Simulation summary

We ran r²SCANh on CaMgVI6 (P312) (+1% biaxial strain in the (0001) plane) and found that its net magnetization is 0.3 μ_B/atom.
When HfZnS2O (Cc, no. 9) is calculated with r2SCAN (remark: doubtful), the average electron effective mass is 0.71 m_0.
We ran LDA on GaAlNAs (R3m) and found that its volume is 16 Å³/atom.
When CsNa2LaCl6 (R3) is calculated with r²SCAN+D3(BJ)-ATM, the heat of formation is -2.4 eV/atom.
When ordered PbZnS0.5Te1.5 (Pm, no. 6) is calculated with LDA, the lowest optical phonon frequency at Γ (imaginary shown as negative) is 32.94 1/cm.
When perovskite MgGeO3 (Pnma) is calculated with HSE06, the theoretical lowest direct bandgap is 5.080 eV. As measured, MgGeO3 (Pbca) has an optical gap of 5.68 eV (polycrystal, 295 K, diffuse reflectance).
We ran r²SCAN+D3(BJ) on H4SnNCl3 (R3, no. 146) (under 3 GPa pressure) and found that its volume is 17 Å³/atom.
When BeMgPH (P3m1, no. 156) is calculated with PET-OMAD-S (machine-learned potential), the volume is 12 Å³/atom.
When ZrW2AlC2 (P63/mmc) is calculated with PBEsol, the heat of formation is -0.4 eV/atom.
When BiSc2O2 (I4/mmm, no. 139) is calculated with HSE06, the volume is 17 Å³/atom.
We ran PBEsol on Ni3W (P6_3/mmc, no. 194) and found that its bulk elastic modulus is 268 GPa.
We ran SevenNet-0 (machine-learned potential) on TiSi2O6 (P-31m, no. 162) and found that its volume is 9 Å³/atom.